DFT results

formula; symmetry; case; functional; remark; highest optical phonon frequency at Γ [cm⁻¹]; experiment
perovskite potassium tantalate; -; at p = 15 GPa; DFT (PBEsol); without LO-TO splitting; 631; KTaO3 (Pm-3m) at ambient pressure: highest zone-centre phonon 543 cm⁻¹ (powder, 300 K, infrared reflectivity)
HfNbN; P4/nmm; -; r2SCAN meta-GGA; without LO-TO splitting; 527; -
LiScO2; I41/amd; -; DFT (PBEsol); without LO-TO splitting; 510; -
AgMo3; No. 221; -; PET-OMAD-S (machine-learned potential); without LO-TO splitting; 237; -